formula & space group & system & theory & remark & result & experimental value \\
\hline
beta-N$_{2}$SZr$_{2}$ & - & uniaxial strain ε = -1.5% along [1-100] & r2SCAN meta-GGA & - & conduction-band effective mass 0.42 mₑ & - \\
HfTa3Si4 & Pmm2 & - & DFT-LDA & - & calculated density 10.97 g/cc; average distance from each atom to its closest neighbor 2.644 angstrom; unit-cell parameter a 3.277 angstrom; cell length b 7.989 angstrom; c-axis length 4.821 angstrom; average nearest-neighbor distance at the 10-coordinate Hf site 2.786 angstrom & - \\
Ba3ZrTi2O9 & Pmm2 & - & DFT (PBE) & - & volume per atom 14 Å3/atom & - \\
Sb3B5N8 & Pmm2 & at 1 GPa & LAK & - & average DOS within approximately ±0.4 eV of the Fermi level 0.284 states/eV per atom & - \\
Nb2As3 & C2/m & - & SevenNet-l3i5 (machine-learned potential) & without LO-TO splitting & highest-frequency Γ mode without LO–TO splitting 298 cm-1 & - \\
α-NbPd$_{3}$ & - & - & r2SCAN meta-GGA & - & volume per atom 15 Å3/atom & volume 15.01 Å³/atom (diffraction) \\
CuAlC2O6 & R-3 & +1.5% biaxial strain in the (0001) plane, other dimensions held & DFT (PBEsol) & without LO-TO splitting & highest-frequency Γ mode without LO–TO splitting 1396 cm-1 & - \\
AgCl$_{6}$Cs$_{2}$Y & P4/mmm, no. 123 & P4/mmm-ordered, unlike-pair fraction 33% & DFT (PBE) & doubtful: it includes the strain energy of another functional's geometry & ΔE vs. Fm-3m order 42.03 meV atom⁻¹ & - \\